Y2SbSe [#166] by DFT-PBEsol (remark: without LO-TO splitting) => highest zone-center phonon 195 cm-1
WMoIrCo intermetallic [#47], +2.4% equibiaxial strain in (001) by DFT-r2SCAN => volume 14.3 Å³/atom
CuAuSn [I4/mmm], +1% biaxial strain in the (001) plane by DFT-HSE06 => calculated band gap 0.00 eV
BN [Fmm2] by DFT-r2SCAN => calculated smallest direct gap 5.199 eV [experiment: BN (hexagonal layered, P63/mmc): smallest direct gap 6.36 eV (film, 300 K, photocurrent excitation spectroscopy)]
Ca2PdAu intermetallic [#225] by DFT-r2SCAN => density of states within about 0.2 eV of the Fermi level 0.469 states/eV per atom, mean Fermi velocity 6.843 10⁵ m/s, shear modulus (Hill average) 24.73 GPa, Young's modulus (Hill average) 64.94 GPa, elastic constant C11 87.94 GPa, elastic constant C12 42.74 GPa
TaNbPt2Pd8 [C2/m] by DFT-PBEsol => density of states within about 0.4 eV of the Fermi level 0.659 states/eV per atom
AlGa3AsSb3 [#25] by DFT-PBEsol => formation energy -0.16 eV/atom
PtSiO3 [#12] by r²SCAN+rVV10 => highest zone-centre vibration of the computed cell 925.7 cm⁻¹
Mg2SiGeAs4 [I-4] by B1WC => calculated band gap 1.93 eV
Mg4S2SeTe [#121] by MACE-MPA-0 (machine-learned potential) => volume 26.9 Å³/atom
rhombohedral antimony, +3% equibiaxial strain in (10-10) by HSE12s => lowest optical phonon at the zone centre (negative if imaginary) 123.2 cm⁻¹
Sr2CN2F2 [P-3m1] by DFT-HSE06 => calculated smallest direct gap 4.974 eV
GaBP2 [#115] by WC => volume 15.7 Å³/atom
CsBiSTe [#160] by DFT (LDA) => shear modulus (Hill average) 19.48 GPa, Young's modulus (Hill average) 49.75 GPa, elastic constant C11 62.85 GPa, elastic constant C12 19.16 GPa, elastic constant C13 26.77 GPa
rocksalt magnesium selenide [#225] by PET-MAD-S 1.6 (machine-learned potential) => highest zone-centre vibration of the computed cell 333.9 cm⁻¹
cadmium mercury zinc selenide Cd2Hg2ZnSe5 [#8], +1.5% equibiaxial strain in (001) by DFT-HSE06 => volume 28.2 Å³/atom
Ba2ZnSi [R3m], on the lattice of Ba2AuSi by DFT-PBEsol => resistivity times mean free path, ρλ (in the basal plane) 29.05 10⁻¹⁶ Ω m², resistivity times mean free path, ρλ (along c) 46.19 10⁻¹⁶ Ω m²
B8 barium oxide by AFQMC => cohesive energy 5.077 eV/atom [experiment: BaO (Fm-3m): cohesive energy 235 kcal/mol (six-coordinate structure)]
IrAuCu2 intermetallic [#160] by DFT-PBEsol => density of states within about 0.2 eV of the Fermi level 0.636 states/eV per atom, mean Fermi velocity 4.272 10⁵ m/s, shear modulus (Hill average) 71.48 GPa, Young's modulus (Hill average) 193.1 GPa, elastic constant C11 360.1 GPa, elastic constant C12 181.2 GPa
Al5AsSb4 [#160], under an applied pressure of 3 GPa by r²SCAN+D3(BJ) => calculated band gap 0.99 eV
Zn4SSe2Te [#160] by PET-OMat-S (machine-learned potential) (remark: without LO-TO splitting) => highest zone-center phonon 291 cm-1
Al2O3 (alumina) [#194], at the lattice parameters of Ga2O3 by DFT-r2SCAN => calculated band gap 4.10 eV [experiment: unstrained Al2O3 (hR10, R-3c): band gap 8.7 eV (ceramic, >99% purity)]
Ca2Au2PBi [#156], under an applied pressure of 4 GPa by DFT-HSE06 => lowest optical phonon at the zone centre (negative if imaginary) 51.84 cm⁻¹
Ta3W5 intermetallic [#123] by SCAN+rVV10 => volume 16.2 Å³/atom